Simulation summary

According to DFT-PBE, HfZrCo6B (space group P4mm, no. 99) (-2.4% biaxial strain in the (100) plane) has a magnetic moment of 0.29 μB/atom. According to DFT-PBEsol, ordered Sn0.125Si0.375Ge0.5 (space group Pmm2, no. 25) has a formation energy of 0.04 eV/atom. At the PBEsol+D3(BJ) level, ordered Hg0.25Cd0.75S0.5Se0.5 (space group Pmm2, no. 25) shows a lowest optical phonon at the zone centre (negative if imaginary) of 11.61 cm⁻¹. At the GFN1-xTB (tight binding) level, ordered Si0.5Ge0.5 (space group Pmma, no. 51) (-3% biaxial strain in the (100) plane, other dimensions held) shows a lowest optical phonon at the zone centre (negative if imaginary) of 61.17 cm⁻¹. According to DFT-r2SCAN, CdSiNSb (space group P3m1) (at 1 GPa) has a lattice constant a of 3.863 Å, a lattice constant c of 6.481 Å, a density of 5.478 g/cm³, a mean distance to the nearest neighbour of 2.069 Å, a shortest distance from Sb to its first shell of neighbours of 2.568 Å and a longest distance from Sb to its first shell of neighbours of 2.865 Å. According to AM05, BePbSSe (space group R3m, no. 160) (remark: doubtful: it relaxed to a cell whose proportions differ from the given one's by over 8%) has a formation energy of -0.38 eV/atom. At the DFT-r2SCAN level, InBSb2 (space group R3m) (at 3 GPa) shows a lattice constant a of 4.059 Å, a lattice constant c of 21.02 Å, a density of 6.129 g/cm³, a mean distance to the nearest neighbour of 2.410 Å, a shortest distance from In to its first shell of neighbours of 2.693 Å and a longest distance from In to its first shell of neighbours of 2.766 Å. According to SevenNet-l3i5 (machine-learned potential), ordered Hf0.4Zr0.6O2 (space group I4/mmm, no. 139) (+1.5% biaxial strain in the (001) plane) has an energy relative to the unstrained cell of 8.931 meV/atom and a mean in-plane stress, positive in tension of 8.549 GPa. At the DFT-r2SCAN level, InBP2 (space group P-4m2, no. 115) (+4.5% biaxial strain in the (001) plane, other dimensions held) shows a computed band gap of 0.22 eV. At the PBE+D3(BJ) level, SiPBr (space group Ima2) (+2% uniaxial strain along [001]) shows a volume of 26.4 Å³/atom. According to PET-OMAD-S (machine-learned potential), YSc2N3 (space group P-3m1, no. 164) (at 3 GPa) has a volume of 12.0 Å³/atom. When SrTiO3 (Pm-3m) is measured, the smallest direct gap is 3.85 eV (spectroscopic ellipsometry at room temperature). At the DFT-HSE06 level, SrTiO3 (space group Amm2) shows a computed smallest direct gap of 3.719 eV. According to DFT-PBEsol, ZrGeSi2O8 (space group I-4, no. 82) (+1.5% biaxial strain in the (001) plane, other dimensions held) has a mean distance to the nearest neighbour of 1.736 Å, a shortest distance from Ge to its first shell of neighbours of 1.950 Å and a longest distance from Ge to its first shell of neighbours of 1.950 Å. At the SevenNet-l3i5+D3(BJ) (machine-learned potential) level, ordered Ga0.625Al0.375P0.5As0.5 (space group P1, no. 1) (on the lattice of In5Al3P4As4) (remark: without LO-TO splitting) shows a highest zone-center phonon of 342 cm-1. When unstrained ZrPtSi (Pnma) is measured, the volume is 16.17 Å³/atom (295 K, diffraction). According to PET-OMAD-S (machine-learned potential), ZrPtSi (space group Pnma, no. 62) (+0.75% biaxial strain in the (001) plane) has a volume of 16.2 Å³/atom. When SrSnO3 (perovskite, Pnma) is measured, the density is 6.434 g/cm³ (from unit-cell volume). According to DFT-PBE, strontium stannate (space group Imma, no. 74) has a lattice constant a of 5.778 Å, a lattice constant b of 8.138 Å, a lattice constant c of 5.822 Å, a density of 6.170 g/cm³, a mean distance to the nearest neighbour of 2.167 Å and a shortest distance from Sn to its first shell of neighbours of 2.081 Å.